## orthorhombic CdBa$_3$O$_4$ (Cmmm), lattice fixed to that of Ba$_3$SrO$_4$
DSH results
calculated band gap: 3.58 eV

## monoclinic As$_3$PS$_6$ (Pm)
HSE12s results
calculated band gap: 1.23 eV

## Rb2TlI3 (Immm), -0.75% biaxial strain in the (001) plane
HSE06 results
calculated band gap: 4.18 eV

## BaIrRhB2 (F222)
r2SCAN+rVV10 results
calculated band gap: 0.00 eV

## rhombohedral thallium arsenic selenide (Tl$_3$AsSe$_3$) (R3m), at 0.5 GPa
HSE03 results
calculated band gap: 1.11 eV
experiment: Tl3AsSe3 (R3m) at ambient pressure: band gap 1.3 eV

## orthorhombic TeSeO$_4$ (C222$_1$)
r²SCAN results
calculated band gap: 3.27 eV

## CrVO4-type gallium phosphate
LC-ωPBE results
calculated band gap: 11.21 eV
experiment: GaPO4 (P3121): band gap 7.1 eV

## trigonal Cd$_2$Mg$_2$S$_3$Se (P3m1)
r²SCAN results
calculated band gap: 1.91 eV

## Rb2BiIO6 (Fm-3m)
evGW0@r2SCAN results
calculated band gap: 2.89 eV

## monoclinic ordered Mo$_{0.5}$W$_{0.5}$S$_3$ (C2/m)
HSE06 results
calculated band gap: 0.00 eV

## tetragonal Pd$_4$Ti (I4/m)
PBEsol results
calculated band gap: 0.00 eV

## trigonal CdAgLaSb$_2$ (P3m1)
PBEsol results
calculated band gap: 0.17 eV

## Al3Ga2PAs4 (Imm2), at 2 GPa
HSE12 results
calculated band gap: 2.24 eV

## HfPt2 (Cmcm)
AM05 results
calculated band gap: 0.00 eV

## NiAs-type barium oxide (P6$_3$/mmc), [1-100] axis strained uniaxially by +1.2%
LDA results
calculated band gap: 2.39 eV
experiment: unstrained BaO (Fm-3m): band gap 4.2 eV (single crystal)

## NbS (Pnma), on the lattice of VS
HSE12 results
calculated band gap: 0.00 eV

## cubic SnAgPd$_2$ (Fm-3m)
LDA+SOC results
calculated band gap: 0.00 eV

## monoclinic MgCdAsO$_4$F (C2/c)
B1WC results
calculated band gap: 4.12 eV

## monoclinic NbTlOBr$_4$ (C2), at 3 GPa
HSE06 results
calculated band gap: 1.47 eV

## rhombohedral KCsS (R-3m)
PBEsol results
calculated band gap: 2.13 eV

## tetragonal InAgMg$_2$Se$_4$ (I-42m), ε$_{biax}$ = +1.5% in the (100) plane, all other strains zero
DD-r2SCANH results
calculated band gap: 2.58 eV

## tetragonal ordered Al$_{0.5}$Ga$_{0.5}$N (P4/mmm), superlattice with 3/3 periodicity
PBEsol results
calculated band gap: 1.53 eV

## hexagonal Ti$_5$Sc (P-62m)
vdW-DF-cx results
calculated band gap: 0.00 eV

## Si3GeSn2 (P3m1), -2.25% biaxial strain in the (0001) plane
PBEsol+SOC results
calculated band gap: 0.00 eV

## Ba2TiPdO6 (Fm-3m), on the lattice of Ba2ZrPdO6
r2SCAN+rVV10 results
calculated band gap: 0.61 eV

## TiCu2Al3 (Pm)
HSE06 results
calculated band gap: 0.00 eV

## tetragonal Al$_5$Ti$_3$ (P4/mmm), lattice fixed to that of Ti$_3$Pd$_5$
BEEF-vdW results
calculated band gap: 0.00 eV

## orthorhombic BiSbIn$_2$O$_6$ (Pmn2$_1$)
HSE12 results
calculated band gap: 3.51 eV

## MgZnO2 (P3m1), 1 + 1 superlattice
mBJ results
calculated band gap: 3.56 eV
experiment: Mg0.5Zn0.5O (alloy): band gap 4.5 eV (film, metastable solid solution)

## monoclinic ordered VS$_{1.5}$Se$_{0.5}$ (Pm), lattice fixed to that of Mo$_2$S$_3$Se
PBEsol+DMFT results
calculated band gap: 0.00 eV

## Cs5AgBr4 (I4/mmm)
evGW0@r2SCAN results
calculated band gap: 3.82 eV

## orthorhombic AuCuRhSc (Pmmm), lattice fixed to that of ScRhPtAu
HSEsol results
calculated band gap: 0.00 eV